Computed values

Q: What does GGA-PBEsol give for WGaP (C2) (+4.5% biaxial strain in the (001) plane, other dimensions held) (remark: doubtful: it relaxed to a cell whose proportions differ from the given one's by over 8%)?
A: The N(E) within ~0.2 eV of E<sub>F</sub> is 0.331 states/eV per atom, the energy difference ΔE with respect to the unstrained lattice is 58.14 meV/atom and the avg. in-plane stress (+ = tension) is 13.40 GPa.

Q: What does GGA-PBEsol give for rhombohedral AlRh<sub>3</sub>Gd<sub>2</sub> (R-3m, no. 166)?
A: The bulk modulus B<sub>0</sub> is 139 GPa.

Q: What does WC give for cubic Zn<sub>2</sub>YAl (Fm-3m, no. 225)?
A: The cell volume per atom is 17.7 Å³/atom.

Task: estimate the r²SCAN result for CoMnS3 (P21/m).
Answer: magnetization M 0.53 μ_B/atom

As measured, CaAgBi (P63mc) has a Debye temperature of 185 K (single crystal, calorimetric, low-temperature Cp/T fit with T^3 and T^5 terms).
Task: estimate the PET-OMat-S (machine-learned potential) result for CaAgBi (P-6m2).
Answer: single-crystal elastic constant C44 15.76 GPa, polycrystalline Poisson's ratio ν (Hill average) 0.297, longitudinal sound velocity v<sub>l</sub> (polycrystalline) 2.968 km/s, shear sound speed (polycrystalline) 1.594 km/s and Debye temperature from elastic wave velocities 174.8 K

As measured, unstrained C (diamond, Fd-3m) has a band gap of 5.3 eV (298 K).
Q: What does rev-vdW-DF2 give for rhombohedral graphite (C) (R-3m) (+2% uniaxial strain along [0001])?
A: The calculated band-gap energy is 0.00 eV.

Q: What does GGA-PBEsol give for tetragonal K<sub>4</sub>Cd<sub>4</sub>As<sub>2</sub>BiSb (I4mm, no. 107) (-2.4% equibiaxial strain in (110))?
A: The cell volume per atom is 28.3 Å³/atom.

Q: What does GGA-PBEsol give for Nb4HgAlC2 (P-6m2)?
A: The power reflection coefficient at 589 nm is 47.19 %, the real refractive index (589 nm) is 3.480, the extinction coefficient k at 589 nm is 2.507, the real refractive index (193 nm) is 2.121 and the extinction coefficient k at 193 nm is 2.387.

In experiments on CO2 (Pa-3) at ambient pressure, the volume is 14.82 Å³/atom (150 K, diffraction).
Task: estimate the rVV10 result for CO2-III (Cmce) (at 4 GPa).
Answer: cell volume per atom 11.4 Å³/atom

Task: estimate the HSE result for NiRhF6 (P-31c).
Answer: maximum spin magnetic moment on a single atom 1.790 Bohr magnetons

Q: What does BEEF-vdW give for rhombohedral InBiCl<sub>6</sub> (R-3, no. 148)?
A: The cell volume per atom is 28.7 Å³/atom.

Task: estimate the EAM (force field) result for tetragonal CuPt<sub>5</sub> (P4/mmm, no. 123).
Answer: cell volume per atom 14.3 Å³/atom

Q: What does r²SCAN give for tetragonal CdRuBa<sub>2</sub>N (P4/mmm, no. 123)?
A: The formation energy is -0.38 eV per atom.

Task: estimate the PBEsol+SOC result for tetragonal MnLi<sub>2</sub>SiSe<sub>4</sub> (I-42m, no. 121) (remark: doubtful).
Answer: directionally averaged hole effective mass (harmonic mean) 0.572 m0

Task: estimate the r²SCAN result for tetragonal MnBeSe<sub>2</sub> (I-42d, no. 122).
Answer: formation energy -0.92 eV per atom

Task: estimate the mBEEF result for B2 CuPd.
Answer: average electron speed at the Fermi level 3.084 10⁵ m/s

Task: estimate the HSE06+D3 result for triclinic In4TeSeS2 (P1, no. 1) (Cm ordered phase, 30% dissimilar pairs).
Answer: cell volume per atom 30.2 Å³/atom

Q: What does r²SCAN give for rhombohedral Rh<sub>4</sub>Sb<sub>4</sub>SeS<sub>3</sub> (R3, no. 146) (-1.5% equibiaxial strain in (0001))?
A: The directionally averaged hole effective mass (harmonic mean) is 0.385 m0, the energy difference ΔE with respect to the unstrained lattice is 6.892 meV/atom and the avg. in-plane stress (+ = tension) is -3.909 GPa.

Task: estimate the r²SCAN result for trigonal Al<sub>3</sub>CuSc<sub>2</sub> (P3m1, no. 156) (lattice fixed to that of Sc<sub>2</sub>CuGa<sub>3</sub>).
Answer: bulk modulus B<sub>0</sub> 103 GPa

Q: What does PET-OMAD-S (machine-learned potential) give for monoclinic Zn<sub>2</sub>HgMg<sub>3</sub>S<sub>6</sub> (Cm, no. 8)?
A: The bulk modulus B<sub>0</sub> is 62 GPa.

Task: estimate the WC result for Sc3Cu2Zn (P4/mmm).
Answer: formation energy -0.31 eV per atom

Task: estimate the rev-vdW-DF2 result for hexagonal NbTe<sub>2</sub> (P6<sub>3</sub>/mmc, no. 194) (biaxially strained by +2% in the (0001) plane, cell otherwise fixed).
Answer: N(E) within ~0.4 eV of E<sub>F</sub> 0.687 states/eV per atom, energy difference ΔE with respect to the unstrained lattice 8.336 meV/atom and avg. in-plane stress (+ = tension) 2.607 GPa

Q: What does LDA give for CuNd2O4 (No. 139)?
A: The calculated band-gap energy is 0.00 eV.

Q: What does rev-vdW-DF2 give for trigonal Al<sub>2</sub>Ca<sub>2</sub>Te<sub>5</sub> (P-3m1, no. 164) (-0.8% equibiaxial strain in (0001))?
A: The cell volume per atom is 32.5 Å³/atom.